Computed values

Measurements on unstrained Sb2Se2Te (R3m) find a volume of 28.79 Å³/atom (diffraction). When Sb2Se2Te (R-3m) (+3% biaxial strain in the (0001) plane) is calculated with PBE+D3, the average volume per atom is 29.6 Å³/atom.
When GeSnSbCl (Amm2) is calculated with GGA-PBEsol, the average volume per atom is 24.5 Å³/atom.
When YAlN2 (P3m1) is calculated with GGA-PBE, the average volume per atom is 14.5 Å³/atom.
As measured, Si3N4 (P63/m) has a volume of 10.39 Å³/atom (150 K, diffraction). When beta-silicon nitride (P63/m) is calculated with SevenNet-0 (machine-learned potential), the average volume per atom is 10.6 Å³/atom.
When SnSiGe2 (P3m1) is calculated with PET-OMat-S (machine-learned potential), the average volume per atom is 25.8 Å³/atom.
We ran rigid-ion Morse (force field) on BST50 (Amm2) (ε_[001] = -0.75%, uniaxial) (remark: doubtful) and found that its average volume per atom is 12.4 Å³/atom.
When Na2LaYO4 (C2/m) (ε_[100] = -2%, uniaxial) is calculated with GGA-PBEsol, the average volume per atom is 14.7 Å³/atom.
We ran GGA-PBEsol on CuVSSe (Pmm2) and found that its average volume per atom is 19.4 Å³/atom.
We ran GGA-PBE on NiAuMg2 (P4/mmm) ((110) in-plane biaxial strain of -0.5%) and found that its average volume per atom is 16.2 Å³/atom.
When GeSc2SeTe3 (Imm2) (-0.75% biaxial strain in the (100) plane) is calculated with GGA-PBEsol, the average volume per atom is 26.4 Å³/atom.
When TaCrN2 (P-6) is calculated with PET-OMat-S (machine-learned potential), the average volume per atom is 10.3 Å³/atom.
Experimentally, NbN (P-6m2) at ambient pressure has a volume of 10.44 Å³/atom (diffraction). When WC-type niobium mononitride (P-6m2) (pressure: 3 GPa) is calculated with rSCAN, the average volume per atom is 10.9 Å³/atom.
We ran SevenNet-l3i5 (machine-learned potential) on L10 NiCu (P4/mmm) and found that its average volume per atom is 11.2 Å³/atom.
We ran SevenNet-l3i5 (machine-learned potential) on In3Li5O4 (Pm) (remark: doubtful: it relaxed to a cell whose proportions differ from the given one's by over 8%) and found that its average volume per atom is 15.2 Å³/atom.
Experiment gives unstrained Pt3Ga (P4/mbm) a volume of 14.76 Å³/atom (diffraction). When L12 Pt3Ga (ε_[001] = +1.5%, uniaxial) is calculated with revTPSS, the average volume per atom is 14.8 Å³/atom.
When ScN (Fm-3m) is measured, the volume is 10.94 Å³/atom (diffraction). We ran PET-OMat-S+D3(BJ) (machine-learned potential) on ScN (P-6m2) and found that its average volume per atom is 11.5 Å³/atom.